When the point defect P_S (next to 3 Cd and 1 Zn) in Cd3 S3 Se1 Zn1 (space group Pmm2, No. 25) (1 out of 12) is calculated with GGA-PBE, the a is 4.151 angstrom, the unit-cell edge length b is 8.283 angstrom, the cell length c is 5.896 angstrom, the mean dopant-site bond length (CN = 4) is 2.471 angstrom and the change in cell volume per atom is 0.035 %.
When Al2 Ca1 Si2(11-20) (space group P-3m1, No. 164) (slab thickness = 8.3 Å) is calculated with LDA, the ionization potential is 3.81 eV.
When Al substituting for Ge in LaPd2Ge2 (space group Fmmm) (under +1.6% of biaxial strain in the (110) plane (on the ordered crystal's own axes), 10% Al) is calculated with GGA-PBE, the DOS near E_F (about ±0.4 eV) is 0.634 states/eV per atom.
When Ge1 Si7 Sn12 (space group Pm, No. 6) is calculated with r²SCAN, the enthalpy of mixing ΔH_mix from the Cm end members Sn3Ge2 and Sn3Si2 is 3.063 meV per atom.
We ran MACE-MPA-0 (machine-learned potential) on the point defect Sb_Mg in Cd1 Mg1 Te2 (space group R3m, No. 160) (-2% biaxial strain in the (0001) plane (cubic {111}), 1 in 7 substituted) and found that its substitution energy is 2.85 eV.
We ran GGA-PBEsol on TiAl3-type VPd3(100) (slab thickness = 5.7 Å) and found that its DOS near E_F (about ±0.2 eV) is 1.103 states/eV per atom, its spin polarization near the Fermi level is 58.07 % and its largest atomic spin magnetic moment is 1.550 μ_B.
When a neutral Lu vacancy in LaLuCO (space group R3m) (28-atom cell) is calculated with PBE+D3, the cell spin magnetic moment is 3 μ_B and the largest atomic spin magnetic moment is 0.448 μ_B.
We ran GGA-PBEsol on La substituting for Ba (20-fold site) in orthorhombic Ba2SiO4 (space group Pnma) (1 in 8) and found that its a is 7.470 angstrom, its unit-cell edge length b is 5.766 angstrom, its cell length c is 10.21 angstrom, its mean shortest interatomic distance from the doping site is 2.421 angstrom and its change in cell volume per atom is -0.339 %.
When the (100) surface of ZrTiO4 (zirconium titanate) (space group C2/m, No. 12) (slab thickness = 6.1 Å) is calculated with MACE-MPA-0 (machine-learned potential), the γ_surf is 0.52 J/m².
We ran revPBE+D3(BJ) on hcp zinc metal and found that its DOS near E_F (about ±0.4 eV) is 0.207 states/eV per atom.
When Mo1 Ru1(11-20) (space group P-6m2, No. 187) (slab thickness = 9.6 Å) is calculated with GGA-PBEsol, the WF is 4.35 eV.
When the (11-20) surface of Ca2N (calcium subnitride) (space group R-3m, No. 166) (slab thickness = 5.4 Å) is calculated with GGA-PBE, the nearest-neighbor distance averaged over all atoms is 2.249 angstrom, the z_max − z_min of the slab's atomic positions is 3.524 angstrom and the minimum nearest-neighbour distance is 2.192 angstrom.
When the neutral point defect Va_N (site 3 of 6) in Al2 In1 N3 (space group P3m1, No. 156) (48-atom supercell, referenced to the pure elements) is calculated with GGA-PBEsol, the E_f is 1.44 eV.
We ran GGA-PBEsol on B-site Zn in BAl3As4 (space group Amm2) (substituted fraction x = 1/4) and found that its substitution energy is -1.41 eV.
We ran GGA-PBEsol on a (100) slab of Ag1 Cu2 Sn1 (approximately 9 Å thick, indexed in the ordered unit cell, with Ta on the outermost Sn sites) and found that its WF is 4.76 eV.
When orthorhombic PtSi (space group Pnma) is calculated with GGA-PBE, the a is 5.649 angstrom, the unit-cell edge length b is 3.637 angstrom and the cell length c is 5.984 angstrom. Measurements on PtSi (Pnma) find a = 5.577, b = 3.587, c = 5.916 Å (diffraction, on the paper's own axes).
When the (11-20) surface of LiCuHBr (space group R3m) (7.5 Å film) is calculated with GGA-PBEsol, the ionization potential is 5.11 eV.
When zinc-blende SiGe(110) (hydrogen-terminated film, 7.9 Å thick) is calculated with PBE0@PBE, the conduction band minimum below the vacuum level is 2.76 eV.
When Ge1 Si3 Ti1 Zr1(100) (space group C2, No. 5) (slab thickness = 6.5 Å) is calculated with LDA, the WF is 4.32 eV.
We ran PET-OMAD-S (machine-learned potential) on In5GaAs2P4 (space group P1) and found that its polycrystalline longitudinal sound velocity is 4.500 km/s, its polycrystalline transverse sound velocity is 2.429 km/s and its Debye temperature Θ_D from the average sound velocity is 274.8 K.
When Al1 Ga2 In1 Sb4 (space group Pm, No. 6) is calculated with LDA, the calculated bandgap is 0.00 eV.
When Bi1 Sb1 Se1 Te2 (space group R3m, No. 160) is calculated with r²SCAN+D4, the calculated widest DOS gap near the Fermi level E_F is 0.388 eV and the calculated energy gap between occupied and unoccupied states is 0.388 eV.
When an atomically thin sheet of Fe2 S1 Se1 (space group P4mm, No. 99) (1L nanosheet) is calculated with LDA (remark: doubtful: it includes the strain energy of another functional's geometry), the formation energy from the elements is -0.51 eV per atom.
We ran LDA on the (110) surface of stishovite (silicon(IV) oxide) (slab thickness = 8.9 Å) and found that its conduction band minimum below the vacuum level is 4.61 eV. When SiO2 (amorphous) is measured, the electron affinity is 0.9 eV (300 K, approximate).